First-principles data

[r2SCAN+rVV10] Ag2MgGeO4 (I-4), (102) surface: ionisation potential from a semi-local functional = 6.32 eV, semilocal EA = 5.56 eV
[r2SCAN+rVV10] tetragonal Ca4 N2 S1 (I4₁/amd): hole polaron level above the VBM = 0.62 eV, hole self-trapping energy = 0.16 eV
[r2SCAN+rVV10] monoclinic Cs2 Se3 Sn1(201̄) surface (C2/m): surface energy per unit area = 0.2 J/m²
[r2SCAN] triclinic C32 Hf24 Mo8 N1 (P1), ISPIN = 1: density = 11.69 g cm⁻³, cohesive energy = 7.64 eV per atom, density of states at the Fermi level = 0.207 per eV per atom
[rev-vdW-DF2] 1T-ZrSe2 (P-3m1): density = 5.48 g cm⁻³, E_compound − E_competing phases = -90 meV per atom [experiment: density = 5.48 g/cm³ (hexagonal)]
[RPBE] Zr2InN (P63/mmc), (10-10) surface: DFT-RPBE adsorption energy Ead of molecularly adsorbed H₂O = -0.55 eV
[r2SCAN] Mn2Ir (Cmmm): density = 12.13 g cm⁻³, E_compound − E_competing phases = -21 meV per atom, cohesive energy = 4.95 eV per atom, density of states at the Fermi level = 0.26 per eV per atom
[r2SCAN+rVV10] CrVO4-type InPO4 (Cmcm), (112) surface: semilocal EA = 5.00 eV, ionisation potential from a semi-local functional = 8.34 eV
[r2SCAN] rhombohedral Bi15 Gd16 O48 Sb1 (R3): enthalpy of formation = -2.5 eV per atom
[DD-RSH-CAM with spin-orbit coupling] triclinic Ag2 Ge1 Hg1 S2 Se2 (P1): calculated DD-RSH-CAM minimum direct gap minus fundamental gap = 0.00 eV
[r2SCANh] Bi16Sc15InO48 (R3): calculated electronic band gap = 4.2 eV
[r2SCAN+rVV10] tetragonal Ag1 Cu1 Ge1 Se4 Zn1(102) surface (I4̄): surface energy per unit area = 0.6 J/m²
[r2SCAN] monoclinic Bi2 Pd3 Sr1(100) surface (C2/m): O adsorption energy (r2SCAN) = -0.308 eV, OOH adsorption energy (r2SCAN) = 2.38 eV, difference in adsorption energy (O minus OOH) at the r2SCAN level = -2.69 eV
[r2SCAN, quasi-harmonic to first order] orthorhombic Mn1 Pd2 (Pnma): r2SCAN-calculated average linear thermal expansivity at T = 300 K = 12.9 ppm/°C, mean linear CTE (300–1000 K, r2SCAN) = 13.3 ppm/°C, r2SCAN-calculated mean Grüneisen constant at 300 K = 2.17, r2SCAN thermal pressure coefficient at 300 K = 5.80 MPa/K
[r2SCAN] La2Ga6AlB (P-3m1): cell volume per atom = 20 Å3/atom
[r2SCAN] tetragonal Si1 Ti2 (I4/mcm), dilute Mg solute: solution enthalpy ΔH_sol of magnesium = 1.80 eV, solution energy of Mg referenced to its chemical potential at saturation = 1.80 eV, relaxation volume of the Mg solute = 8.2 Å3
[LDA] rhombohedral In1 O2 Pb1(011̄5) surface (R3̄m) (remark: perhaps lowered by a distortion): surface energy per unit area = 0.7 J/m²
[r2SCAN] tetragonal C1 Ca1 Mn1 (P4₂/nnm): net magnetic moment μ = 0.0 μB/atom
[r2SCAN] hexagonal Pb3 Y5 (P6₃/mcm): modulus of rigidity = 44 GPa, E = 107 GPa
[r2SCAN] tetragonal Ru1 Zn4 (I4/m): density = 8.84 g cm⁻³, E_compound − E_competing phases = 81 meV per atom, cohesive energy = 2.52 eV per atom, density of states at the Fermi level = 0.27 per eV per atom
[r2SCAN+rVV10] tetragonal Cu1 N2 P1(112) surface (I4̄2d) (remark: may be polar): surface energy per unit area = 1.9 J/m²
[PBEsol] monoclinic Ge4 Hf4 Ni1(201̄) surface (C2/m), ISPIN = 1: work function φ = 4.3 eV
[r2SCAN+rVV10] ScAuGe (P63mc): B0 = 117 GPa
[r2SCAN] hexagonal lanthanum oxide: net magnetic moment μ = 0.0 μB/atom
[RPA, on RPBE's structures] Zr6CN2 (P42/mnm), (001) surface, sites: 2: RPA adsorption energy of CO = -1.97 eV
[r2SCAN, against HSE06's band edges] triclinic ordered Hf₀.₇₅Zr₀.₂₅O₂ (P1̄), C interstitial defect: donor level below the CBM = 2.10 eV, depth ΔE of the deepest defect level from the closer of Ec and Ev = 2.18 eV
[r2SCAN] Sr2B2O5 (P21/c): density = 3.74 g cm⁻³, E_compound − E_competing phases = 3 meV per atom, cohesive energy = 6.38 eV per atom
[HSE06 with spin-orbit coupling where it matters, at 300 K] calcite-type AlBO3 (R-3c): density of states effective mass for electrons mde with the HSE06 hybrid functional = 1.48 m_e
[the study of doping limits (r2SCAN, against HSE06's band edges)] chalcopyrite zinc germanium arsenide (I4̄2d): n-type doping limit below the CBM = 0.05 eV, p-type pinning level E_pin − E_VBM = -0.39 eV, lower of the two doping limits, each measured into the gap from its band edge = -0.39 eV
[r2SCAN] orthorhombic Ag3 Na1 O2 (Ibam): cell volume per atom = 16 Å3/atom [experiment: volume = 16.00 Å³/atom (diffraction)]
[r2SCAN] Rb3LaSb2O6 (P-3m1): modulus of rigidity = 23 GPa, E = 56 GPa
[PBEsol] monoclinic C4 Sc2 Zr3 (C2/m): density = 5.36 g cm⁻³, E_compound − E_competing phases = 18 meV per atom, density of states at the Fermi level = 0.49 per eV per atom